In the lab, BeO (P63mc) shows an electronic permittivity of 3 (alpha, 300 K, approximate). According to DFT (r2SCAN), wurtzite BeO [P63mc] has an ε_∞ (r2SCAN) of 2.95.

According to hybrid DFT (HSE06), Rb2GeS3 [C2/m] has a theoretical energy gap of 3.39 eV.

At the r2SCAN+rVV10 level, SrHgSi [P6_3/mmc, no. 194] shows a modulus of rigidity of 37 GPa and a Young's modulus E of 90 GPa.

At the DFT (PBE) level, delafossite AgLuO2 [R-3m] shows a theoretical energy gap of 2.08 eV.

According to DFT (r2SCAN), TiV2Co3B3 [Amm2, no. 38] has an average volume per atom of 9.7 Å³/atom.

At the DFT (PBE) level, M-NdTaO4 shows an enthalpy of formation of -3.19 eV/atom.

According to DFT (PBE), ScMg2Ni [Cmcm, no. 63] has a magnetic moment per atom of 0.00 μB/atom.

According to r2SCAN+U, TlCrF4 [C2/c] has a magnetic moment per atom of 0.00 μB/atom.

At the HSEsol level, BaPb2F6 [P3, no. 143] shows a magnetic moment per atom of 0.00 μB/atom.

According to DFT (r2SCAN), YAlB4 [Cmmm, no. 65] has a magnetic moment per atom of 0.00 μB/atom.

Experiment gives MnCrO4 (Cmcm) a volume of 12.84 Å³/atom (298 K, diffraction). According to DFT (r2SCAN), MnCrO4 [I4_1md, no. 109] has an average volume per atom of 9.3 Å³/atom.

According to DFT (r2SCAN), Ca3Mn2FeGe3 [Cmme, no. 67] has an enthalpy of formation of -0.52 eV/atom.

According to DFT (r2SCAN), Li3RhH6 [P2_1/c, no. 14] has a crystallographic density D_x of 2.74 g cm⁻³, an E_hull (compound itself excluded from the hull) of 26 meV/atom and a cohesive energy (E_coh) of 2.87 eV/atom.

At the DFT (r2SCAN) level, AsP3 [R3, no. 146] shows an average volume per atom of 20.7 Å³/atom.

At the DFT (r2SCAN) level, RaGdMn2O5 [P4/mmm, no. 123] shows a crystallographic density D_x of 7.93 g cm⁻³, an E_hull (compound itself excluded from the hull) of -54 meV/atom, a cohesive energy (E_coh) of 5.65 eV/atom and a density of states at the Fermi energy of 0.09 per eV per atom.

According to DFT (PBE), Ba2Al5 [Cmcm, no. 63] has an enthalpy of formation of -0.20 eV/atom.

According to r2SCAN+rVV10, TlYTe2 [P63/mmc] has a theoretical energy gap of 0.97 eV.

According to DFT (PBE), Tl2BiF5 [C2/c, no. 15] has a magnetic moment per atom of 0.00 μB/atom.

At the DFT (r2SCAN) level, KLiBeF4 [P31c, no. 159] shows an average volume per atom of 13.4 Å³/atom.

According to hybrid DFT (HSE06), KTaF6 [R-3] has a magnetic moment per atom of 0.00 μB/atom.

At the DFT (r2SCAN) level, β-MnO2 [P42/mnm] shows a transport spin polarization for the optimal current direction of 0.0 %, a largest altermagnetic band splitting of 0.00 eV, an average altermagnetic spin splitting of 0.000 eV and a stabilization energy of the best altermagnetic state over the best non-altermagnetic state of -2.4 meV per magnetic atom.

According to DFT (r2SCAN), KAuF6 [R-3, no. 148] has a theoretical energy gap of 2.78 eV.

According to DFT (r2SCAN), LaZrSb [I4/mmm, no. 139] has a theoretical energy gap of 0.00 eV.

According to DFT (r2SCAN), Na2CdCl4 [I-42d, no. 122] has an enthalpy of formation of -1.76 eV/atom.

According to r2SCAN+U, FeOsO4 [P2/c, no. 13] has a theoretical energy gap of 0.00 eV.

According to r2SCAN+rVV10, BaPdS2 [Cmcm, no. 63] has a B_0 of 49 GPa.

When K2OsO2Cl4 (I4/mmm) is measured, the volume is 23.76 Å³/atom (diffraction). According to DFT (PBE), K2OsO2Cl4 [I4/mmm, no. 139] has an average volume per atom of 25.6 Å³/atom.

At the r2SCAN+U level, CaFe11O16 [Pm, no. 6] shows a largest local moment of 3.99 μ_B, a net magnetization of 0.96 T and a lowest energy among non-FM spin configurations, referenced to FM of -108 meV per magnetic atom.

At the HSE06+D3 level, Th2IrCl2 [P-3m1, no. 164] shows a largest local moment of 0.10 μ_B and a net magnetization of 0.06 T.

At the a test of r2SCAN's magnetic order (no splitting calculated) level, Ca2MnOsO6 [P21/c] shows a HSE06 mean altermagnetic band splitting of 0.000 eV.

According to DFT (r2SCAN), RbLiMgI4 [I222] has an enthalpy of formation of -1.42 eV/atom.

According to DFT (r2SCAN), Rb8Gd2O7 [P2_1/c, no. 14] has a largest local moment of 6.79 μ_B, a net magnetization of 0.00 T and a lowest energy among non-FM spin configurations, referenced to FM of -1 meV per magnetic atom.